Within PET-OMat-S+D3(BJ) (machine-learned potential), orthorhombic SiSe2 (Ibam) (-1.5% biaxial strain in the (100) plane) is found to have a strain-induced change in total energy of 2.076 meV per atom and a mean in-plane stress (negative in compression) of -0.871 GPa.

TiSiO$_4$ (F-43m) was studied in PBEsol, where its Poisson's ratio (Hill) equals 0.397, its longitudinal wave velocity of the polycrystalline aggregate equals 8.970 km s⁻¹, its transverse acoustic velocity v$_T$ in polycrystalline form equals 3.706 km s⁻¹ and its Θ$_D$ (elastic) equals 455.6 K.

Sn2STe (P4/mmm) (at 0.5 GPa) was studied in RPBE, where its softest optical mode frequency at q = 0 (negative if unstable) equals -121.3 cm^-1.

rock-salt NaBr (Fm-3m) was studied in r2SCAN, where its cell volume per atom equals 26 Å³/atom. Measurements on it find a volume of 26.65 Å³/atom (305 K, diffraction).

Within PBEsol, Al$_2$Ga$_3$P$_5$ (R3m) is found to have a density ρ of 3.429 g/cc, an average nearest-neighbor distance of 2.358 angstrom, a cell parameter a of 3.854 angstrom, a c-axis length of 47.20 angstrom and an Al-site bond length averaged over the 4 nearest neighbours of 2.363 angstrom.

MgCdZnO$_3$ (Cm) was studied in LDA (remark: doubtful: it includes the strain energy of another functional's geometry), where its E$_{form}$ equals -1.8 eV per atom.

Within GLLB-SC, K$_2$BaGeO$_4$ (I-4) is found to have a calculated E$_g$^dir of 6.746 eV.

CaCu5-type GdCu$_5$ (uniaxially strained by -1% along [11-20]) was studied in PBEsol, where its total magnetic moment per atom equals 1.2 Bohr magnetons per atom.

Cu$_2$H (C2/m) was studied in PET-OMAD-S (machine-learned potential), where its cell volume per atom equals 8 Å³/atom.

Ru$_4$Ge$_3$Si (R3) was studied in r2SCAN, where its calculated band gap equals 0.2 eV.

Within PET-MAD-S 1.6+D3(BJ) (machine-learned potential), α-AlPO$_4$ (-1% isotropic strain within the (0001) plane) is found to have a cell volume per atom of 12 Å³/atom. In experiments on unstrained AlPO4 (P3121), the volume is 12.86 Å³/atom (diffraction).

Within PBEsol, zinc-blende GaSb (F-43m) (+1.5% biaxial strain in the (001) plane) is found to have a density ρ of 5.490 g/cc, an average nearest-neighbor distance of 2.660 angstrom, a minimum first-shell coordination distance d$_{min}$ of Ga of 2.660 angstrom, a longest Ga–X distance (X = first-shell neighbor) of 2.660 angstrom and a strain perpendicular to the (001) plane of -1.388 %. As measured, unstrained GaSb (F-43m) has a density of 5.6137 g/cm³ (single crystal, 298 K).

TiGeN$_2$O (Cc) ([001]–[100] shear strain: +1.5%) was studied in GW (G0W0 from PBE), where its calculated band gap equals 4.3 eV.

Within PBE, AgPtCu$_2$Al$_8$ (C222) is found to have a density ρ of 5.564 g/cc, an average nearest-neighbor distance of 2.597 angstrom, a cell parameter a of 5.069 angstrom, a b lattice parameter of 8.657 angstrom, a c-axis length of 8.786 angstrom and an Ag-site bond length averaged over the 10 nearest neighbours of 2.663 angstrom.

Zr$_2$Ta$_3$C$_5$ (R-3m) (-2.4% isotropic strain within the (0001) plane) was studied in PBEsol, where its cell volume per atom equals 11 Å³/atom.

Within PBE, Ti$_2$NBr (P-6m2) (-2% isotropic strain within the (0001) plane) is found to have a DOS near E$_F$ (about ±0.2 eV) of 0.618 states/eV per atom, a mean magnitude of the group velocity on the Fermi surface of 2.812 10⁵ m/s, a strain-induced change in total energy of 12.06 meV per atom and a mean in-plane stress (negative in compression) of -7.222 GPa.

Ga$_6$P$_5$As (C222) was studied in PBE0@PBE, where its calculated E$_g$^dir equals 2.830 eV.

Hf$_4$SnO$_{10}$ (C2/m) was studied in PBEsol (remark: doubtful), where its conduction-band effective mass equals 2.25 m0.

Al$_7$N$_4$P$_3$ (R3m) (with the lattice vectors of Ga$_7$N$_4$P$_3$) was studied in PBEsol, where its average nearest-neighbor distance equals 2.041 angstrom and its mean first-shell distance at the Al site equals 2.112 angstrom.

Mg2PbGeO4 (Cm) was studied in rev-vdW-DF2, where its conduction-band effective mass equals 0.48 m0.

Within PBE0@PBE, Li5AgO2S (P4/mmm) (-1.5% uniaxial strain along [100]) is found to have a calculated E$_g$^dir of 4.256 eV.

CuAlCl$_2$Br$_2$ (Cm) was studied in LDA, where its cell volume per atom equals 22 Å³/atom.

Within PBE+D3(BJ), MoReTe$_4$ (Cm) (uniaxially strained by -1% along [010]) is found to have a longest Re–X distance (X = first-shell neighbor) of 3.355 angstrom and an average lateral strain of 0.380 %.

Within WC, CdSnPbCl₆ (No. 149) is found to have a calculated band gap of 1.7 eV.